1. (100) WTaGe2Si2 surface in C2/m, 12.3 Å thick film: DFT-PBE work function 4.24 eV
2. TiTaRu2 in P4/mmm, (110) surface, 8.7 Å film: rev-vdW-DF2 work function 4.75 eV
3. (110) Heusler MnCo2Si surface in Fm-3m, 5.8 Å thick film: DFT (LDA) work function 5.07 eV
4. Fe2Pt3Ni in P2/m, (001) surface, 19.8 Å film: RPBE work function 4.95 eV
5. (001) Cu2Sb surface in P4/nmm, 6.1 Å thick film: DFT-PBE work function 4.73 eV
6. (0001) 4H-Au surface, 12.0 Å thick film: DFT-PBEsol work function 5.38 eV; vs lab value: Au (Fm-3m): work function = 5.1 eV (photoelectric)
7. HfTiGe2Si2 in F222, (110) surface, 6.5 Å film: DFT-PBE work function 4.57 eV
8. (11-20) Fe3Mn surface in P-6m2, 3.7 Å thick film: DFT-PBEsol (remark: doubtful) work function 4.56 eV
9. (10-10) 1T-NiTe2 surface in P-3m1, 13.3 Å thick film: DFT-PBEsol work function 4.70 eV; vs lab value: NiTe2 (P-3m1): work function = 4.5 eV (single crystal, (0001) face, 300 K, low-energy cutoff in two-photon photoemission)
10. (100) Al2NiTa surface in I-4m2, 5.6 Å thick film: revPBE work function 3.97 eV
11. (010) ordered ThSi0.5Ge0.5 surface in Pmc2_1, 11.7 Å thick film: DFT-PBEsol work function 3.45 eV
12. (010) Co2Si-type Ni2Ge surface, 3.8 Å thick film: DFT-PBE work function 4.68 eV
13. Ta2C, (10-10) slab, ~8 Å thick: DFT-PBE work function 3.71 eV
14. MgBaGe, (100) slab, approx. thickness 12 Å, In instead of the outermost Mg: DFT-PBE work function 3.21 eV
15. NiPdGe2 in Pmn21, (100) surface, 7.1 Å film: DFT (LDA) work function 4.77 eV
16. (100) SnAu2Te3 surface in Imm2, 9.1 Å thick film: DFT-PBE work function 4.63 eV
17. (0001) ordered W0.25Mo0.75 surface in R-3m, 5.5 Å thick film: DFT-PBE work function 4.04 eV
18. (110) PdHf2 surface in I4/mmm, 4.6 Å thick film: DFT-PBE work function 3.96 eV
19. (001) Ni3Pt2 surface in C2/m, 4.2 Å thick film: DFT-PBE work function 4.91 eV
20. (100) α-Pt2Si surface, 9.8 Å thick film: DFT-PBEsol work function 5.30 eV; vs lab value: Pt2Si (I4/mmm): work function = 5.6 eV
21. TaNbC2 in P-6m2, (11-20) surface, 5.5 Å film: DFT-PBE work function 3.98 eV
22. Cu2Ni, (010) slab, approx. thickness 7 Å, Al instead of the outermost Cu: DFT-PBEsol work function 4.69 eV
23. (010) MnP-type PtSi surface, 7.3 Å thick film: RPBE work function 4.77 eV; vs lab value: PtSi (Pnma): work function = 5.4 eV (approximate mid-value of reported values)
24. TaNbN2 in P-3m1, (10-10) surface, 7.5 Å film: DFT-PBEsol work function 4.30 eV